Calculated properties

According to DFT (r2SCAN), Ag1 As1 Mn1 S3 (#95) has an average volume per atom of 19.8 A^3/atom. According to r2SCAN+rVV10, Ag1 Se4 Te1 (#13) has an average volume per atom of 27.0 A^3/atom. According to r2SCAN+rVV10, C$_{12}$H$_{17}$FN$_{2}$O$_{3}$ (#2) has an average volume per atom of 8.4 A^3/atom. According to DFT (r2SCAN), Na1 O6 Ra3 Ru1 (#167) has an average volume per atom of 17.1 A^3/atom. According to DFT (r2SCAN), As1 P1 S2 Zr2 (#44) has an average volume per atom of 18.7 A^3/atom. At the r2SCAN+U level, O6 Sb1 Sn1 V1 (#102) shows an average volume per atom of 11.4 A^3/atom. At the DFT (r2SCAN) level, Fe4 Rh1 W1 (#216) shows an average volume per atom of 12.5 A^3/atom. According to DFT (r2SCAN), CeIr3Si2 (Imma) has an average volume per atom of 16.4 A^3/atom. In experiments on it, the volume is 16.33 Å³/atom (diffraction). According to DFT (r2SCAN), Ca3Pd5Al6 (Pmmn) has an average volume per atom of 18.4 A^3/atom. According to DFT (r2SCAN), Fe3 Ga1 Zr2 (#194) has an average volume per atom of 15.2 A^3/atom. According to r2SCAN+rVV10, Au4 K1 P2 Rb1 (#119) has an average volume per atom of 30.2 A^3/atom. At the DFT (r2SCAN) level, Hf3PdAl3Ge2 (P-62m) shows an average volume per atom of 17.1 A^3/atom.